Within DFT-r2SCAN, a neutral Zr antisite on the W site in WZrC (space group P3m1) (27 atoms per supercell) is found to have a density of states within about 0.4 eV of the Fermi level of 0.479 states/eV per atom.

TeO3 (space group Pnma) was studied in DFT-PBE, where its volume equals 12.4 Å³ per atom. In the lab, TeO3 (R-3c) shows a volume of 11.27 Å³/atom (diffraction).

WTe2 (space group Pmn21) was studied in DFT-r2SCAN, where its density of states within about 0.4 eV of the Fermi level equals 0.245 states/eV per atom.

Sr substituting for Na in sodium iodide (space group I4/mmm) (biaxial ε_∥ = -1.2% on (001), doping level 1/16) was studied in WC, where its substitution energy equals 1.04 eV.

A sheet of Ga2SeS (space group P-3m1) (3 layers) was studied in HSE06@PBE (remark: doubtful), where its electron affinity equals 3.78 eV.

Hf4Nb2CN5 (space group P3m1) was studied in DFT-r2SCAN, where its energy of formation equals -1.56 eV per atom.

Within r2SCAN+D3(BJ)-ATM, Li3AlGa2S6 (space group C2) (remark: doubtful: it includes the strain energy of another functional's geometry) is found to have an energy of formation of -1.12 eV per atom.

The (010) surface of Ta2NbTe6 (space group C2/m) (7.2 Å film) was studied in DFT-PBEsol, where its work function equals 4.95 eV.